{"compound": "WMoS2Se2", "space_group": "Cm", "system": "+3.6% shear strain between [010] and [001]", "method": "GW (G₀W₀@PBE)", "calculated minimum direct band gap [eV]": 1.847, "experiment": "WMoS2Se2 (alloy, P63/mmc): optical gap 1.74 eV (nanostructure, UV-Vis absorbance)"}